Er2Pd3Ga5 [Cmc2_1]
functional: DFT-r2SCAN
average volume per atom: 17.6 Å³/atom

GdPb [P4/mmm]
functional: DFT-r2SCAN
average volume per atom: 28.4 Å³/atom

Y8Ge5Se [I-4]
functional: DFT-r2SCAN
average volume per atom: 24.5 Å³/atom

Na2Se2 [P63/mmc]
functional: r2SCAN+rVV10
average volume per atom: 24.7 Å³/atom

KCuZnTe2 [I-4m2]
functional: r2SCAN+rVV10
average volume per atom: 26.6 Å³/atom

CaCu4Al8 [I4/mmm]
functional: DFT-r2SCAN
average volume per atom: 15.1 Å³/atom

LiLuO2 [I41/amd]
functional: DFT-r2SCAN
average volume per atom: 11.8 Å³/atom

antiperovskite Mg3AsN [Pm-3m]
functional: DFT-r2SCAN
average volume per atom: 14.9 Å³/atom

ScSbS3 [P2_1/m]
functional: r2SCAN+D4
average volume per atom: 23.4 Å³/atom

Na2CdSnS4 [I-4]
functional: r2SCAN+rVV10
average volume per atom: 25.8 Å³/atom

Co2HfGa [Fm-3m]
functional: DFT-r2SCAN
average volume per atom: 13.6 Å³/atom

Tm2FeCo2 [Immm]
functional: DFT-r2SCAN
average volume per atom: 17.1 Å³/atom

Ac2PtSe [R-3m]
functional: r2SCAN+rVV10
average volume per atom: 31.4 Å³/atom

NdTaO4 [P2_1/c]
functional: DFT-HSE06
average volume per atom: 13.2 Å³/atom
measured: NdTaO4 (C2/c): volume = 13.06 Å³/atom (diffraction)

Nd2Pd3Pb5 [Cmc2_1]
functional: DFT-r2SCAN
average volume per atom: 24.5 Å³/atom

Sc7PS5 [Cmcm]
functional: DFT (LDA)
average volume per atom: 17.0 Å³/atom

Ag2AsSe3 [Imm2]
functional: DFT-r2SCAN
average volume per atom: 25.8 Å³/atom

K3BiO3 [P2_13]
functional: r2SCAN+rVV10
average volume per atom: 20.2 Å³/atom

PrMn2Si2 [I4/mmm]
functional: DFT-r2SCAN
average volume per atom: 18.1 Å³/atom
measured: volume = 17.04 Å³/atom (diffraction)

MnCoAl5 [P4/mmm]
functional: DFT-r2SCAN
average volume per atom: 14.7 Å³/atom

α-PbO2-type SnO2 [Pbcn]
functional: DFT-r2SCAN
average volume per atom: 11.9 Å³/atom
measured: SnO2 (P42/mnm): volume = 11.92 Å³/atom (diffraction)

Rb3BS3 [P2_1/c]
functional: DFT-r2SCAN
average volume per atom: 30.2 Å³/atom
measured: volume = 29.69 Å³/atom (diffraction)

HgMoO4 [C2/c]
functional: DFT-r2SCAN
average volume per atom: 13.8 Å³/atom
measured: volume = 13.58 Å³/atom (diffraction)

Er3CSe2 [P-3m1]
functional: DFT-r2SCAN
average volume per atom: 20.5 Å³/atom

Ba2Sn [Pnma]
functional: DFT-r2SCAN
average volume per atom: 44.4 Å³/atom

BaPdAs [P-6m2]
functional: DFT-r2SCAN
average volume per atom: 26.2 Å³/atom

CaRhO4 [Pbcn]
functional: DFT-r2SCAN
average volume per atom: 13.4 Å³/atom

BaAg2GeS4 [I222]
functional: r2SCAN+rVV10
average volume per atom: 23.3 Å³/atom
measured: BaAg2GeS4 (I-42m): volume = 23.36 Å³/atom (diffraction)

B2 ScIr [Pm-3m]
functional: DFT-r2SCAN
average volume per atom: 16.6 Å³/atom
measured: volume = 16.48 Å³/atom (diffraction)

GdPt2O4 [I4_1/a]
functional: DFT-r2SCAN
average volume per atom: 12.3 Å³/atom

Zr4Ag2O [Fd-3m]
functional: DFT-r2SCAN
average volume per atom: 18.1 Å³/atom

Rb4ZrTe4 [P42/nmc]
functional: DFT-HSE06
average volume per atom: 47.4 Å³/atom